Calculated properties

Q: What does DFT (r2SCAN) give for rhombohedral Li₃Ag₃Sn₂ in R3m, no. 160 (uniaxial strain ε = -0.5% along [11̄00])?
A: The unit-cell edge length c is 22.78 angstrom, the ρ_calc is 6.789 g/cm³, the mean nearest-neighbour (NN) spacing is 2.818 angstrom, the shortest Sn–neighbor distance in the first coordination shell is 2.798 angstrom, the longest Sn–neighbour distance in the first coordination sphere is 3.334 angstrom and the mean ε_trans is 0.289 %.

Q: What does PBE+D3(BJ) give for hexagonal AlBN₂ in P6̄m2, no. 187 (remark: doubtful)?
A: The unit-cell edge length c is 7.374 angstrom.

Task: estimate the DFT-PBEsol result for tetragonal IrCo₂Pt in I4̄m2, no. 119 ((100)-plane biaxial strain: +0.5%).
Answer: unit-cell edge length c 7.486 angstrom, ρ_calc 16.68 g/cm³, mean nearest-neighbour (NN) spacing 2.592 angstrom, shortest Pt–neighbor distance in the first coordination shell 2.592 angstrom, longest Pt–neighbour distance in the first coordination sphere 2.624 angstrom and strain component in the direction normal to (100) -0.547 %

Task: estimate the DFT-PBEsol result for trigonal WMoN₂ in P3m1, no. 156 ((101̄0)-plane biaxial strain: -1%).
Answer: unit-cell edge length c 11.29 angstrom, ρ_calc 13.03 g/cm³, mean nearest-neighbour (NN) spacing 2.135 angstrom, shortest W–neighbor distance in the first coordination shell 2.113 angstrom, longest W–neighbour distance in the first coordination sphere 2.218 angstrom and strain component in the direction normal to (101̄0) 0.764 %

Task: estimate the DFT-PBEsol result for SrRuO3 in I4/mcm (+2.4% uniaxial strain along [100]).
Answer: unit-cell edge length c 7.861 angstrom, ρ_calc 6.541 g/cm³, mean nearest-neighbour (NN) spacing 2.088 angstrom, shortest Ru–neighbor distance in the first coordination shell 1.965 angstrom, longest Ru–neighbour distance in the first coordination sphere 1.987 angstrom and mean ε_trans -0.759 %
Experimentally, unstrained SrRuO3 (orthorhombic, Pnma) has a density of 6.484 g/cm³.

Q: What does DFT-PBE give for Sn2CGe in Pmm2 (remark: doubtful)?
A: The unit-cell edge length c is 6.474 angstrom.

Task: estimate the DFT-PBE result for tetragonal Hf₂GeSiO₈ in I4̄, no. 82 (remark: doubtful).
Answer: unit-cell edge length c 10.56 angstrom

Q: What does DFT-PBEsol give for Na2InBC2 in P-6m2?
A: The unit-cell edge length c is 8.816 angstrom.

Q: What does DFT-PBE give for hexagonal silica in P6₃22, no. 182 ((101̄0)-plane biaxial strain: +2.4%)?
A: The unit-cell edge length c is 8.836 angstrom, the ρ_calc is 1.963 g/cm³, the mean nearest-neighbour (NN) spacing is 1.628 angstrom, the shortest Si–neighbor distance in the first coordination shell is 1.625 angstrom, the longest Si–neighbour distance in the first coordination sphere is 1.637 angstrom and the strain component in the direction normal to (101̄0) is -0.274 %.
In experiments on unstrained SiO2 (phase not stated), the density is 2.65 g/cm³ (crystalline). In experiments on unstrained SiO2 (tridymite, hexagonal P6322), a = 5.05, c = 8.25 Å (high-temperature form, exists 350-465 C).

Q: What does DFT-PBEsol give for Sr4Ti3O10 in I4/mmm (+0.8% uniaxial strain along [100])?
A: The unit-cell edge length c is 27.97 angstrom, the ρ_calc is 5.091 g/cm³, the mean nearest-neighbour (NN) spacing is 2.100 angstrom, the shortest O–neighbor distance in the first coordination shell is 1.939 angstrom, the longest O–neighbour distance in the first coordination sphere is 1.980 angstrom and the mean ε_trans is -0.181 %.
When unstrained Sr4Ti3O10 (Ruddlesden-Popper, I4/mmm) is measured, a = 3.9, c = 28.1 Å.

Task: estimate the DFT (r2SCAN) result for double perovskite strontium nickel molybdate in I4/m, no. 87 (uniaxial strain ε = +2% along [100]).
Answer: unit-cell edge length c 7.867 angstrom, ρ_calc 5.767 g/cm³, mean nearest-neighbour (NN) spacing 2.070 angstrom, shortest Sr–neighbor distance in the first coordination shell 2.626 angstrom and longest Sr–neighbour distance in the first coordination sphere 2.961 angstrom
As measured, unstrained Sr2NiMoO6 (I4/m) has a = 5.54, c = 7.89 Å.

Task: estimate the DFT-PBE result for orthorhombic Ca₂ZrTiO₆ in Pmm2, no. 25 (remark: doubtful).
Answer: unit-cell edge length c 4.583 angstrom

Task: estimate the DFT-PBE result for WS3 in P4/nmm (remark: doubtful).
Answer: unit-cell edge length c 6.405 angstrom

Q: What does DFT-PBEsol give for trigonal YSc₂N₃ in P3̄m1, no. 164 ((101̄0)-plane biaxial strain: +1%)?
A: The unit-cell edge length c is 8.054 angstrom, the ρ_calc is 4.934 g/cm³, the mean nearest-neighbour (NN) spacing is 2.285 angstrom, the shortest Y–neighbor distance in the first coordination shell is 2.370 angstrom, the longest Y–neighbour distance in the first coordination sphere is 2.381 angstrom and the strain component in the direction normal to (101̄0) is -0.502 %.

Task: estimate the DFT-PBE result for La3ScO6 in R-3 (-1% biaxial strain in the (11-20) plane).
Answer: unit-cell edge length c 11.39 angstrom, ρ_calc 5.592 g/cm³, mean nearest-neighbour (NN) spacing 2.225 angstrom, shortest La–neighbor distance in the first coordination shell 2.369 angstrom, longest La–neighbour distance in the first coordination sphere 2.511 angstrom and strain component in the direction normal to (112̄0) 0.932 %

Q: What does DFT-PBE give for GeSi4 in R-3m (-0.5% biaxial strain in the (0001) plane)?
A: The unit-cell edge length c is 47.85 angstrom, the ρ_calc is 2.947 g/cm³, the mean nearest-neighbour (NN) spacing is 2.371 angstrom, the shortest Ge–neighbor distance in the first coordination shell is 2.393 angstrom and the longest Ge–neighbour distance in the first coordination sphere is 2.425 angstrom.

Q: What does DFT-PBE give for defect chalcopyrite cadmium indium selenide in I4̄, no. 82 ((100)-plane biaxial strain: +3.6%)?
A: The unit-cell edge length c is 12.20 angstrom, the ρ_calc is 5.019 g/cm³, the mean nearest-neighbour (NN) spacing is 2.654 angstrom, the shortest In–neighbor distance in the first coordination shell is 2.646 angstrom, the longest In–neighbour distance in the first coordination sphere is 2.655 angstrom and the strain component in the direction normal to (100) is -4.131 %.
Measurements on unstrained CdIn2Se4 (β, I-4) find a = 5.81, c = 11.62 Å and a density of 5.54 g/cm³.

Q: What does DFT (r2SCAN) give for tetragonal Cu₂ZnGeTe₄ in I4̄2m, no. 121 ((100)-plane biaxial strain: -1%)?
A: The unit-cell edge length c is 11.87 angstrom, the ρ_calc is 5.972 g/cm³, the mean nearest-neighbour (NN) spacing is 2.572 angstrom, the shortest Te–neighbor distance in the first coordination shell is 2.546 angstrom, the longest Te–neighbour distance in the first coordination sphere is 2.660 angstrom and the strain component in the direction normal to (100) is 1.122 %.
In experiments on unstrained Cu2ZnGeTe4 (I-42m), c = 11.918 Å (reported as stannite, Cu/Zn disorder likely, X-ray diffraction). In experiments on unstrained Cu2ZnGeTe4 (stannite, I-42m), the density is 6.067 g/cm³ (300 K, X-ray).

Task: estimate the DFT (r2SCAN) result for orthorhombic NbOsO₄ in Cmmm, no. 65 (remark: doubtful).
Answer: unit-cell edge length c 2.886 angstrom

Q: What does DFT-PBEsol give for rutile (titanium dioxide) ((100)-plane biaxial strain: +1.2%)?
A: The unit-cell edge length c is 2.978 angstrom, the ρ_calc is 4.235 g/cm³, the mean nearest-neighbour (NN) spacing is 1.955 angstrom, the shortest O–neighbor distance in the first coordination shell is 1.955 angstrom, the longest O–neighbour distance in the first coordination sphere is 1.978 angstrom and the strain component in the direction normal to (100) is -1.531 %.
Experimentally, unstrained TiO2 (rutile, P42/mnm) has a = 4.594, c = 2.959 Å and a density of 4.25 g/cm³.

Task: estimate the DFT-PBE result for rhombohedral Mg₂Zn₃O₅ in R3̄m, no. 166 (uniaxial strain ε = +2% along [112̄0]).
Answer: unit-cell edge length c 37.12 angstrom, ρ_calc 5.365 g/cm³, mean nearest-neighbour (NN) spacing 2.125 angstrom, shortest Mg–neighbor distance in the first coordination shell 2.109 angstrom, longest Mg–neighbour distance in the first coordination sphere 2.163 angstrom and mean ε_trans -0.523 %

Task: estimate the DFT (r2SCAN) result for tetragonal Pd₅TlAs in P4/mmm, no. 123 (uniaxial strain ε = -1% along [100]).
Answer: unit-cell edge length c 7.134 angstrom, ρ_calc 11.64 g/cm³, mean nearest-neighbour (NN) spacing 2.596 angstrom, shortest Pd–neighbor distance in the first coordination shell 2.487 angstrom, longest Pd–neighbour distance in the first coordination sphere 2.918 angstrom and mean ε_trans 0.418 %
As measured, unstrained Pd5TlAs (P4/mmm) has a = 4.001, c = 7.043 Å (powder XRD).

Task: estimate the DFT (r2SCAN) result for rhombohedral manganese orthotellurate in R3̄, no. 148 ((112̄0)-plane biaxial strain: -2.25%) (remark: not the ground state).
Answer: unit-cell edge length c 10.43 angstrom, ρ_calc 5.459 g/cm³, mean nearest-neighbour (NN) spacing 1.968 angstrom, shortest Mn–neighbor distance in the first coordination shell 2.056 angstrom, longest Mn–neighbour distance in the first coordination sphere 2.375 angstrom and strain component in the direction normal to (112̄0) 2.202 %
Experimentally, unstrained Mn3TeO6 (Mg3TeO6 type, R-3) has a = 8.875, c = 10.68 Å (X-ray diffraction) and a density of 5.19 g/cm³ (pycnometry).

Task: estimate the DFT-PBEsol result for tetragonal Nb₂Cr₂CN in P4mm, no. 99 (uniaxial strain ε = -3% along [100]).
Answer: unit-cell edge length c 7.246 angstrom, ρ_calc 7.997 g/cm³, mean nearest-neighbour (NN) spacing 2.042 angstrom, shortest N–neighbor distance in the first coordination shell 1.981 angstrom, longest N–neighbour distance in the first coordination sphere 2.268 angstrom and mean ε_trans 0.807 %